{"formula": "SmBiW2O9", "sg": "Pnma", "case": "on the r2SCAN structure", "xc": "G0W0@r²SCAN", "remark": "4f levels left out", "theoretical VBM–CBM gap [eV]": 4.77}
{"formula": "Heusler Mn₂VGa", "sg": "No. 225", "xc": "SCAN", "unit-cell edge length a [angstrom]": 6.017, "observed": "a = 5.895 Å (polycrystal, 295 K, neutron diffraction)"}
{"formula": "Mn₃Sn", "sg": "No. 194", "xc": "rVV10", "elastic stiffness c33 [GPa]": 281, "elastic stiffness c44 [GPa]": 34.9, "elastic stiffness c66 [GPa]": 78.5, "observed": "C33 165.3 GPa (hexagonal kagome, antiferromagnetic, single crystal, 300 K, resonant ultrasound spectroscopy), C44 52 GPa (hexagonal kagome, antiferromagnetic, single crystal, 300 K, resonant ultrasound spectroscopy), C66 50.8 GPa (hexagonal kagome, antiferromagnetic, single crystal, 300 K, resonant ultrasound spectroscopy)"}
{"formula": "C15 TaV₂", "xc": "vdW-DF-cx", "net spin moment [μB per atom]": 0.00}
{"formula": "CrSb2", "sg": "Pnnm", "xc": "rVV10", "ΔHf [eV atom⁻¹]": 0.13}
{"formula": "caesium hydroxide", "sg": "No. 36", "xc": "BLYP", "V/N [Å³/atom]": 41.4}
{"formula": "RuIn₃", "sg": "No. 136", "xc": "B3LYP", "V/N [Å³/atom]": 23.5}
{"formula": "Bi2MnTe4", "sg": "R-3m", "xc": "vdW-DF3-opt2", "V/N [Å³/atom]": 31.3, "observed": "volume 31.69 Å³/atom (diffraction)"}